InP in R-3m; PBE+D3(BJ); cell volume per atom 26 Å³ per atom [observed: InP (F-43m): volume = 25.27 Å³/atom (diffraction)]
LaYS₃ in P3m1; MACE-MPA-0+D3(BJ) (machine-learned potential); lowest optical phonon frequency at Γ (imaginary shown as negative) 74.22 cm⁻¹
GeSi₅ in P2/m, external pressure of 2 GPa; GFN1-xTB (tight binding); lowest optical phonon frequency at Γ (imaginary shown as negative) 64.26 cm⁻¹
TiMo₂ in Fmmm, uniaxial strain ∥ [010]: +1%; DFT (PBE); electronic DOS in a window of about ±0.2 eV centered on the Fermi energy 1.063 states/eV per atom; avg. Fermi velocity v_F 4.485 10⁵ m/s; E_strain 0.833 meV atom⁻¹; uniaxial stress (tension positive) 2.051 GPa
ordered NaTa₀.₅Nb₀.₅O₃ in R3; DFT (PBEsol); m_e* 0.65 m_e
GeSiN₂O in Cm; HSE06@PBE; calculated direct gap E_g,dir 5.146 eV
IrO₂, free-standing 2D crystal; DFT (PBE); avg. NN distance r_NN 2.031 angstrom; thickness between the outermost atoms 1.805 angstrom; length of lattice vector a 3.152 angstrom; Ir-site bond length averaged over the 6 nearest neighbours 2.031 angstrom
SnWS₄, free-standing 2D crystal; DFT (PBE); electron work function 5.5 eV
ordered AlAs₀.₂₅Sb₀.₇₅ in R3m; DFT (PBE); calculated energy band gap 0.4 eV
CuHf in Pm-3m; PET-OMat-S (machine-learned potential); cell volume per atom 17 Å³ per atom
PbZrSe3 in P4mm; HSE06@PBE; calculated energy band gap 1.7 eV
InYAlN₃ in Cm; DFT (PBE); harmonic mean of the directional hole effective masses 0.573 m_e
fct FePt, +1% (001) biaxial strain; MEAM (force field) (remark: without LO-TO splitting); maximum zone-center phonon frequency (no LO-TO splitting) 225 cm⁻¹
RuFeSe₄ in P2/m; r2SCAN meta-GGA; E_form -0.4 eV atom⁻¹
ordered W₀.₅Mo₀.₅SSe, free-standing 2D crystal, +1.6% equibiaxial in-plane strain; Stillinger-Weber (force field); lowest optical phonon frequency at Γ (imaginary shown as negative) 74.15 cm⁻¹
TeSe₃ in P4/mmm, uniaxial strain ∥ [001]: +0.8%; DFT (PBEsol); lowest optical phonon frequency at Γ (imaginary shown as negative) 58.69 cm⁻¹